Computed values

Task: estimate the r²SCAN+rVV10 result for Yb2InGe2 [P4/mbm].
Answer: ρ_calc 9.06 g/cm^3, energy relative to competing phases -33 meV atom⁻¹, cohesive energy 3.81 eV per atom and N(EF) 0.90 per eV per atom

Task: estimate the G0W0@r²SCAN result for AlSiCN [P3m1] (start: r²SCAN).
Answer: minimum direct band gap Eg (G0W0 on r2SCAN) 5.87 eV and smallest vertical gap minus band gap by single-shot GW on r2SCAN orbitals 0.94 eV

Task: estimate the r²SCAN+rVV10 result for Tb4As3Se [I4/mmm].
Answer: V/N 24 Å3/atom

Task: estimate the G0W0@r²SCAN result for Nb4Ti3Sr2O18 [P21/c].
Answer: minimum direct band gap Eg (G0W0 on r2SCAN) 4.75 eV and smallest vertical gap minus band gap by single-shot GW on r2SCAN orbitals 0.08 eV

Q: What does DFT (r2SCAN) give for Ga2Mo [Fddd]?
A: The elastic shear modulus is 67 GPa and the modulus of elasticity in tension is 176 GPa.

Task: estimate the DFT (r2SCAN) result for TiCaGeO5 [C2/c].
Answer: depth of the electron polaron state below the conduction band minimum 1.21 eV, EST (electron) 0.36 eV and energy level below the CBM of an electron self-trapped on Ti 1.21 eV

Task: estimate the r²SCAN+rVV10 result for a tetragonal MoZnSr2O6(110) slab.
Answer: E_surf 1.3 J/m2

Task: estimate the DFT (r2SCAN) result for Pd3Co4 [I4/mmm].
Answer: maximum local moment m_max 2.09 μ_B, μ_0M_s 1.14 T, Fermi-level spin polarization magnitude 62 % and energetic preference for ferromagnetism over the lowest-lying alternative ordering 10 meV per magnetic atom

Q: What does derived from HSE06, and from the study of self-trapping (r²SCAN, with the carrier's self-interaction removed), with any spin-orbit correction give for Mg3Se2S [Cc]?
A: The calculated band gap (including any spin-orbit correction) minus the self-trapped hole level depth is 3.07 eV.

Q: What does DFT (r2SCAN) give for MoW2 [Fd-3m]?
A: The ρ_calc is 15.42 g/cm^3, the energy relative to competing phases is 473 meV atom⁻¹, the cohesive energy is 6.72 eV per atom and the N(EF) is 1.39 per eV per atom.

Task: estimate the DFT (r2SCAN) result for Ba3Ge4Ta6O26 [P-62m].
Answer: ρ_calc 6.46 g/cm^3, energy relative to competing phases 15 meV atom⁻¹ and cohesive energy 6.49 eV per atom

Task: estimate the r²SCAN+rVV10 result for a CoGa3N20O56(010) slab [C2] (without spin polarization).
Answer: E_surf 0.2 J/m2

Task: estimate the hybrid DFT (HSE06) result for wolframite-type NbScO4.
Answer: calculated minimum direct energy gap 5.20 eV and bandgap calculated with spin–orbit coupling (SOC) 5.14 eV
As measured, it has an optical gap of 4.8 eV (from a fit with excitons, not a Tauc plot, at room temperature, by diffuse reflectance, on a powder) and a band gap of 4.8 eV (monoclinic wolframite-type, powder, UV-vis diffuse reflectance).

Task: estimate the hybrid DFT (HSE06) result for HfLaSbO6 [P312].
Answer: calculated bandgap energy 5.2 eV

Task: estimate the DFT (r2SCAN) result for ZnBa2S3 [Pnma].
Answer: E_f -2.0 eV per atom

Q: What does DFT (r2SCAN) give for MoZr3Ba2F20 [P1]?
A: The ρ_calc is 4.30 g/cm^3, the energy relative to competing phases is 15 meV atom⁻¹ and the cohesive energy is 5.56 eV per atom.

Q: What does hybrid DFT (HSE06) give for pyrochlore Ti2Tb2O7 (remark: 4f levels left out)?
A: The calculated minimum direct energy gap is 4.50 eV.

Task: estimate the DFT (r2SCAN) result for Ti3MoGa2 [P-3m1].
Answer: V/N 16 Å3/atom

Q: What does DFT (r2SCAN) give for Ir2ThY [Amm2]?
A: The ρ_calc is 13.17 g/cm^3, the energy relative to competing phases is 6 meV atom⁻¹, the cohesive energy is 7.05 eV per atom and the N(EF) is 0.47 per eV per atom.

Task: estimate the hybrid DFT (HSE06) result for LaLi3P2 [P-3m1].
Answer: calculated bandgap energy 1.0 eV

Q: What does DFT (r2SCAN) give for an O interstitial defect (O_i) in Co [Fm-3m]?
A: The E_bind (single O interstitial) is 0.19 eV, the relaxation volume of one O interstitial is 10.2 Å3 and the change in total magnetic moment of the cell on adding one O atom is 0.54 μ_B.

Q: What does DFT (r2SCAN) give for ScBiO3 [R3c]?
A: The V/N is 14 Å3/atom.
As measured, ScBiO3 (C2) has a volume of 13.73 Å³/atom (diffraction).

Task: estimate the DD-RSH-CAM with spin-orbit coupling result for MgCd3S4 [P-43m].
Answer: calculated bandgap energy 3.3 eV

Task: estimate the DFT (r2SCAN) result for an Ir3Sm5(301) slab [P4/ncc] (remark: perhaps lowered by a distortion).
Answer: E_surf 1.2 J/m2

Task: estimate the r²SCAN+rVV10 result for YGeTe3 [C2/m].
Answer: bulk elastic modulus 30 GPa

Q: What does r²SCAN+rVV10 give for PtBa12Na15As16 [Cm]?
A: The V/N is 27 Å3/atom.

Task: estimate the DFT (r2SCAN) result for Ca3SnTe4 [P4/mmm].
Answer: E_f -1.5 eV per atom

Task: estimate the DFT (r2SCAN) result for Ni5Co5Fe2 [Pmm2].
Answer: V/N 11 Å3/atom

Task: estimate the r²SCAN+rVV10 result for Cs2NaTbCl6 [Fm-3m].
Answer: V/N 30 Å3/atom

Task: estimate the the study of doping limits (r²SCAN, against HSE06's band edges) result for Bi4Ag3Ac3 [I-43d].
Answer: EC − EF at the n-type doping limit 0.33 eV and VBM-referenced Fermi energy at the hole-doping limit -0.32 eV

Task: estimate the r²SCAN+U result for Mn8MgSi10O30 [P1].
Answer: calculated bandgap energy 0.4 eV

Task: estimate the r²SCAN+rVV10 result for an Y2PI2(0001) slab [R-3m].
Answer: E_surf 0.1 J/m2